DFT results

Compound  Symmetry  System  measured  Method  Remark  Result
triclinic Ge2Sb2Te5  P-1, #2  P-1 chemical order, 50% hetero-pairs  -  HSE03  doubtful: it includes the strain energy of another functional's geometry  E − E(Cm ordering) -0.896 meV atom⁻¹
HfZr2TiS8  Pmm2  -  -  PBE  -  net magnetization 0.02 μB per atom
HfMoN2  P-6m2  -2% uniaxial strain along [1-100]  -  MACE-MPA-0 (machine-learned potential)  -  V/N 10.9 Å³ per atom
Li2S3  Cmc21  -  -  HSE06@PBE  -  calculated band gap 2.49 eV
trigonal Hg2SnF6  P-31m, #162  -  -  r2SCAN  -  elastic stiffness c13 54.82 GPa; elastic stiffness c33 42.28 GPa; elastic stiffness c44 18.33 GPa; VRH Poisson's ratio 0.394; longitudinal acoustic velocity (polycrystalline average) 3.094 km/s; transverse acoustic velocity vT in polycrystalline form 1.294 km/s
Cu2SnS3  Cc  -  formation enthalpy = -264 kJ/mol (from its formation enthalpy from sulphides)  revTPSS  doubtful: it includes the strain energy of another functional's geometry  ΔEf -0.25 eV per atom
orthorhombic VFe4  Fmmm, #69  -  -  LDA  -  electronic DOS in a window of about ±0.2 eV centered on the Fermi energy 0.763 states/eV per atom; spin polarization near the Fermi level 29.18 %; highest spin magnetic moment among all atomic sites 2.399 Bohr magnetons
orthorhombic In4Al2P3As3  Pmm2, #25  (001) plane strained biaxially by -3%  -  PBE  -  strain energy per atom 13.62 meV atom⁻¹; average in-plane stress (tensile positive) -2.913 GPa
cubic TiO2  Fd-3m, #227  (001) plane strained biaxially by +2.25%, remaining dimensions unchanged  unstrained TiO2 (anatase, I41/amd): band gap = 3.23 eV  HSE06  -  calculated band gap 4.78 eV
NiIBr  -  sheet  -  HSEsol  -  net magnetization 0.67 μB per atom
trigonal ordered GaSe0.875S0.125  P3m1, #156  -  -  PBE+D3(BJ)  -  V/N 24.2 Å³ per atom
trigonal PbGe2SnTe5  P3m1, #156  -  -  LDA (VWN)  doubtful  electronic DOS in a window of about ±0.2 eV centered on the Fermi energy 0.509 states/eV per atom